First-principles data

Calculations on Ca3SnTe4 (Pm-3m) with PET-OMAD-S (machine-learned potential) yield a formation energy of -1.32 eV/atom. With PBEsol, we obtain for ordered Mg0.25Zn0.75O (P3m1) (+2.25% strain along [0001], no Poisson relaxation) an energy relative to the unstrained cell of 2.822 meV/atom and a uniaxial stress, positive in tension of 4.440 GPa. With TM, we obtain for MnAu2 (I4/mmm) a formation energy of -0.11 eV/atom. Calculations on Mo5Nb (Cmmm) with optB88-vdW yield a density of states within about 0.2 eV of the Fermi level of 0.557 states/eV per atom. With r2SCAN0, we obtain for Ag2In2SeSTe2 (C2) a volume of 29.7 Å³/atom. Calculations on NaCaLaBr6 (P3) (-1.5% biaxial strain in the (11-20) plane) with r2SCAN yield a lowest optical phonon at the zone centre (negative if imaginary) of 47.52 cm⁻¹, a mean electronic relative permittivity of 3.846 and a long-wavelength refractive index (mean over directions) of 1.961. With LDA, we obtain for Zn2LaBaSi2 (P-3m1) (biaxially strained by +2% in the (0001) plane) a density of states within about 0.2 eV of the Fermi level of 0.619 states/eV per atom. Calculations on FeCuBaYO5 (P4mm) (-1% axial strain in the [001] direction) with HSE06 (remark: not the ground state) yield a largest spin moment on one atom of 3.964 μB. Calculations on ZrOs (R-3m) with PBEsol yield a bulk modulus of 227 GPa. With r2SCAN, we obtain for LaAl2SiSn (P3m1) a volume of 24.5 Å³/atom. With optB88-vdW, we obtain for AgZrSe2 (P-3m1) a bulk modulus of 72 GPa. With HSE06, we obtain for GaIr2Hf (I4/mmm) (biaxially strained by -1.6% in the (001) plane) a theoretical band gap of 0.00 eV. Calculations on VZrSb (I4/mmm) with HSE06 yield a volume of 19.1 Å³/atom. Calculations on Cu2CdSnSeTe3 (Cm) (+1.5% uniaxial strain along [010]) with AM05 yield a theoretical band gap of 0.00 eV. With r2SCAN+D3(BJ), we obtain for AlS (P63/mmc) a theoretical band gap of 1.88 eV. Calculations on SnZrTiS2Se4 (Cm) with BEEF-vdW (remark: doubtful: the cell and its end members may not have kept one structure) yield an energy of mixing from TiSn2S2Se4 and TiZr2S2Se4 in the C2/m structure of 6.766 meV/atom. With HSE06, we obtain for IrKS2 (P-3m1) a theoretical band gap of 2.40 eV. With r2SCAN, we obtain for InMnAgSe3 (P1) a net magnetic moment of 0.00 μB/atom. With PBEsol, we obtain for MgY2ScN (P4/mmm) a density of states within about 0.2 eV of the Fermi level of 0.716 states/eV per atom, a shear modulus (Hill average) of 57.31 GPa, a Young's modulus (Hill average) of 139.4 GPa, an elastic constant C11 of 153.9 GPa, an elastic constant C12 of 26.23 GPa and an elastic constant C13 of 55.87 GPa. Calculations on PbZn3Hg2S5Se (Cm) with LDA yield a mean electron effective mass of 0.16 m_e. Calculations on Ti2Nb3TaC3 (P3m1) with OFR2 yield a density of states within about 0.2 eV of the Fermi level of 0.792 states/eV per atom. With LDA, we obtain for Ta2Ru (I4/mcm) a density of states within about 0.2 eV of the Fermi level of 0.978 states/eV per atom. With EAM (force field), we obtain for Al8PdTi2 (P4/mmm) (remark: doubtful: it relaxed to a cell whose proportions differ from the given one's by over 8%) an elastic constant C44 of 30.15 GPa, a Poisson's ratio (Hill average) of 0.354, a longitudinal speed of sound in a polycrystal of 5.291 km/s, a transverse speed of sound in a polycrystal of 2.514 km/s and an elastic Debye temperature of 323.9 K. With GLLB-SC, we obtain for TaN (I41md) (+2.4% biaxial strain in the (001) plane) a theoretical band gap of 1.13 eV. In experiments on unstrained TaN (ε, hexagonal B35), the band gap is 0 eV (a metal, no gap). Calculations on β-AlNi with PET-OMAD-S (machine-learned potential) yield a bulk modulus of 156 GPa. Experimentally, it has a bulk modulus of 158 GPa. With PBEsol, we obtain for Zr2SiGeO8 (I-4m2) (biaxially strained by +2% in the (110) plane) a volume of 11.5 Å³/atom. With r2SCAN, we obtain for Al2Co7 (P-3m1) a net magnetic moment of 1.33 μB/atom. Calculations on SnNbTi2 (P4/mmm) with optB88-vdW yield a theoretical band gap of 0.00 eV. With HSE06, we obtain for Ca2SiGeO6 (Fm-3m) a theoretical smallest direct gap of 4.066 eV. Calculations on Ni3CoLa4Ca2 (Cm) with PBEsol yield a lowest optical phonon at the zone centre (negative if imaginary) of 54.07 cm⁻¹. With HSE06, we obtain for A15 Cr3Ge (biaxially strained by -3% in the (001) plane) a volume of 11.0 Å³/atom. Calculations on YZnIn5 (P4/mmm) with optB88-vdW yield a density of states within about 0.2 eV of the Fermi level of 0.418 states/eV per atom.